First-principles data

We ran PBE on tetragonal zircon BiVO4 (I41/amd) (remark: without LO-TO splitting) and found that its highest zone-center phonon is 837 cm⁻¹. In the lab, it shows a highest zone-centre phonon of 858 cm⁻¹ (Raman).
When Tl2MoO6 (thallium molybdenum oxide) (No. 162) is calculated with PBEsol (remark: without LO-TO splitting), the highest zone-center phonon is 750 cm⁻¹.
When WNiSi (tungsten nickel silicide) (No. 38) is calculated with revPBE, the theoretical band gap is 0.00 eV.
We ran PBE on LuVMo2 (P2/m) (on the lattice of ScVMo2) and found that its theoretical band gap is 0.00 eV.
We ran optB88-vdW on WNbS2Se2 (No. 187) and found that its density of states within about 0.2 eV of the Fermi level is 0.478 states/eV per atom.
When Mg3CdO4 (magnesium cadmium oxide) (No. 221) (+1% biaxial strain in the (001) plane) is calculated with PBEsol, the volume is 10.7 Å³ per atom.
We ran rVV10 on α-PtO2 (P-3m1) (remark: without LO-TO splitting) and found that its highest zone-center phonon is 538 cm⁻¹. Experiment gives it a highest zone-centre phonon of 560 cm⁻¹ (α, Eg, highest of Raman-active modes only, Raman scattering).
When LiTaO3 (Cmcm) is calculated with PBE, the theoretical band gap is 3.72 eV. Experimentally, LiTaO3 (R3c) has a band gap of 4.7 eV.
We ran vdW-DF-C09 on InSb3SeTe5 (Pm) and found that its volume is 31.1 Å³ per atom.
We ran SevenNet-0 (machine-learned potential) on Na2YTe2F (No. 65) and found that its volume is 29.3 Å³ per atom.
We ran r²SCAN+rVV10 on Ga4Se3Te3 (No. 12) and found that its density of states within about 0.2 eV of the Fermi level is 0.261 states/eV per atom.
When Ca2TiNbO6 (calcium titanium niobium oxide) (No. 123) is calculated with SevenNet-0 (machine-learned potential), the volume is 12.6 Å³ per atom.
When intermetallic Pt3Cd3Ga2 (No. 25) is calculated with PBE (remark: doubtful), the lattice constant c is 4.864 Å.
When intermetallic CdIn (No. 221) is calculated with LAK (remark: doubtful: it includes the strain energy of another functional's geometry), the energy relative to the Cmmm structure is 37.91 meV/atom.
When HgZnTe2 (P3m1) is calculated with PBE, the formation energy is -0.28 eV per atom.
We ran PBEsol on InScO3 (R3c) and found that its electron effective mass is 0.39 electron masses.
When BaPt5 (P6/mmm) (-1% biaxial strain in the (0001) plane) is calculated with r²SCAN, the theoretical band gap is 0.00 eV.
When LaY2LuO6 (lanthanum yttrium lutetium oxide) (No. 8) (+0.75% biaxial strain in the (100) plane) is calculated with PBE, the energy relative to the unstrained cell is 1.189 meV/atom and the mean in-plane stress, positive in tension is 1.885 GPa.
We ran SevenNet-0 (machine-learned potential) on Hf4PtZn (C2/m) and found that its formation energy is -0.48 eV per atom.
We ran PET-OMAD-S (machine-learned potential) on Ga4Sb3Bi (No. 215) and found that its formation energy is -0.07 eV per atom.
When Sr2ZrHfO6 (strontium zirconium hafnium oxide) (No. 87) (+1.5% biaxial strain in the (110) plane) is calculated with PBEsol, the volume is 13.9 Å³ per atom.
When YMnSi (yttrium manganese silicide) (No. 129) is calculated with PBE, the formation energy is -0.60 eV per atom.
When Sr2RuSnO6 (P4/mmm) (at 8 GPa) is calculated with vdW-DF-cx (remark: not the ground state; doubtful), the spin polarisation near the Fermi level is 8.44 % and the largest spin moment on one atom is 0.229 μB.
We ran PBE on NbAlN (niobium aluminum nitride) (No. 129) and found that its volume is 13.2 Å³ per atom.
When PtNiGeSi (P21/m) (+3% uniaxial strain along [100]) is calculated with PBEsol, the density of states within about 0.2 eV of the Fermi level is 0.361 states/eV per atom.
When Sb2AlP2As (No. 119) is calculated with MACE-MPA-0 (machine-learned potential) (remark: without LO-TO splitting), the highest zone-center phonon is 355 cm⁻¹.
We ran GW (G0W0 from PBE) on WSTe (No. 160) and found that its theoretical smallest direct gap is 2.043 eV.
We ran PET-MAD-S 1.6 (machine-learned potential) on Ga2S2Se (No. 44) (+2.4% biaxial strain in the (100) plane, other dimensions held) and found that its energy relative to the unstrained cell is 6.490 meV/atom and its mean in-plane stress, positive in tension is 1.747 GPa.
When In5PAs2Sb2 (No. 8) (-3.6% biaxial strain in the (010) plane, other dimensions held) is calculated with PBEsol (remark: doubtful: the gap is so narrow that the bands may be crossed or inverted), the theoretical smallest direct gap is 0.032 eV.
We ran PBE on orthorhombic ZnGeN2 (No. 33) and found that its theoretical smallest direct gap is 1.657 eV. When it is measured, the band gap is 3.4 eV (photoluminescence).
When NbRuO4 (niobium ruthenium oxide) (No. 65) (-1% biaxial strain in the (010) plane) is calculated with PET-MAD-S 1.6 (machine-learned potential), the energy relative to the unstrained cell is 4.146 meV/atom and the mean in-plane stress, positive in tension is -6.137 GPa.
When GeSi3 (No. 156) (-1% biaxial strain in the (10-10) plane) is calculated with PBE, the energy relative to the unstrained cell is 2.600 meV/atom and the mean in-plane stress, positive in tension is -1.988 GPa.